{"formula": "rubidium hydride (RbH)", "sg": "R3m", "experiment": "RbH (Fm-3m): volume 27.35 Å³/atom (298 K, diffraction)", "xc": "LDA", "volume [Å3/atom]": 24.1}
{"formula": "Pb2Sn2Se2STe", "sg": "Cm", "xc": "revTPSS", "computed band gap [eV]": 0.26}